When Al3 Hg2 Rh1 (#166) (at p = 10 GPa) is calculated with HSEsol, the mean atomic volume is 15.8 Å³/atom.

When LaAuPb (P63mc) is calculated with r2SCAN meta-GGA, the mean atomic volume is 27.4 Å³/atom.

We ran GFN1-xTB (tight binding) on C1 Si7 Sn8 (#160) and found that its mean atomic volume is 25.1 Å³/atom.

We ran optB88-vdW on Ag1 Bi1 Cs1 Rb1 (#11) and found that its mean atomic volume is 40.9 Å³/atom.

We ran rev-vdW-DF2 on ordered In0.75Ga0.25Se0.75S0.25 (#160) and found that its mean atomic volume is 27.8 Å³/atom.

When Cs3 O4 Sb1 (#44) is calculated with r2SCAN meta-GGA, the mean atomic volume is 26.5 Å³/atom.

We ran r2SCAN meta-GGA on O11 Sb2 Sr1 Ta2 (#8) and found that its mean atomic volume is 15.5 Å³/atom.

We ran PET-MAD-S 1.6 (machine-learned potential) on Nb2 Rh3 (#71) and found that its mean atomic volume is 15.4 Å³/atom.

When Li1 O1 (#194) (input structure: wurtzite (B4)) is calculated with SevenNet-l3i5 (machine-learned potential), the mean atomic volume is 9.8 Å³/atom.

We ran r2SCAN-L on Mo and found that its mean atomic volume is 15.8 Å³/atom. Measurements on it find a volume of 15.59 Å³/atom (diffraction).

When Se2 Sn1 (#166) is calculated with DFT-LDA (remark: doubtful: it relaxed to a cell whose proportions differ from the given one's by over 8%), the mean atomic volume is 25.3 Å³/atom. Measurements on Se2 Sn1 (P-3m1) find a volume of 25.74 Å³/atom (diffraction).

When cubic CaTiO3 (#221) is calculated with LDA+U, the mean atomic volume is 11.1 Å³/atom. In the lab, CaTiO3 (Pnma) shows a volume of 11.17 Å³/atom (298 K, diffraction).

We ran r2SCAN meta-GGA on Ge4 Hf3 Sb4 Sc1 (#38) and found that its mean atomic volume is 20.8 Å³/atom.

When Fe1 Mn1 (#67) is calculated with MEAM (force field), the mean atomic volume is 12.0 Å³/atom.

When Na1 Nb1 O6 Sc2 (#146) is calculated with r2SCAN meta-GGA, the mean atomic volume is 12.1 Å³/atom.

We ran HSE06+D3 on Au1 Br3 Fe1 I1 (#1) and found that its mean atomic volume is 35.6 Å³/atom.

When Na2LiAsSe4 (I-4) is calculated with r2SCAN meta-GGA, the mean atomic volume is 25.7 Å³/atom.

When Au3 Co1 In4 (#164) is calculated with PET-OMat-S (machine-learned potential), the mean atomic volume is 21.9 Å³/atom.

We ran PET-OMAD-S (machine-learned potential) on Cu2 Hg1 S1 Sn1 Te3 (#8) (uniaxial [010] strain of +1%) and found that its mean atomic volume is 27.2 Å³/atom.

When C2H8AtN (#12) is calculated with PET-MAD-S 1.6+D3(BJ) (machine-learned potential) (remark: doubtful: it relaxed to a cell whose proportions differ from the given one's by over 8%), the mean atomic volume is 11.8 Å³/atom.

We ran DFT (PBEsol) on Al1 Cu3 (#194) and found that its mean atomic volume is 12.0 Å³/atom.

When Ag2 Tl1 (#63) is calculated with r2SCAN meta-GGA, the mean atomic volume is 20.6 Å³/atom.

We ran rev-vdW-DF2 on BSe (P-3m1) and found that its mean atomic volume is 16.5 Å³/atom.

We ran SevenNet-0 (machine-learned potential) on In1 La1 Se1 Te1 (#160) and found that its mean atomic volume is 34.3 Å³/atom.